DFT results

PBEsol, harmonic run on CrB2 (chromium diboride) (#166) finished: minimum PBEsol ω_opt at Γ (< 0 if imaginary) = 279 cm⁻¹, highest zone-centre vibrational frequency in PBEsol neglecting LO–TO splitting = 1062 cm⁻¹, lowest cell-doubling zone-boundary phonon frequency from PBEsol (imaginary frequencies given as negative) = 158 cm⁻¹, most negative phonon frequency (PBEsol, 0 if no imaginary modes) = 0 cm⁻¹, PBEsol highest phonon frequency ω_max = 1109 cm⁻¹, mean vibrational frequency calculated with the PBEsol functional = 550 cm⁻¹
PBEsol, harmonic run on KTaO3 (Pm-3m) finished: minimum PBEsol ω_opt at Γ (< 0 if imaginary) = 56 cm⁻¹, highest zone-centre vibrational frequency in PBEsol neglecting LO–TO splitting = 527 cm⁻¹, lowest cell-doubling zone-boundary phonon frequency from PBEsol (imaginary frequencies given as negative) = 52 cm⁻¹, most negative phonon frequency (PBEsol, 0 if no imaginary modes) = 0 cm⁻¹, PBEsol highest phonon frequency ω_max = 916 cm⁻¹, mean vibrational frequency calculated with the PBEsol functional = 312 cm⁻¹ [measured: highest zone-centre phonon 543 cm⁻¹ (powder, 300 K, infrared reflectivity)]